Calculated properties

[r²SCAN] 2H-silver, -2.4% biaxial strain in the (0001) plane: volume = 16.9 Å³ per atom [experiment: unstrained Ag (P63/mmc): volume = 17.81 Å³/atom (diffraction)]
[r2SCAN+D3(BJ)] WSTe (space group Pm): volume = 22.3 Å³ per atom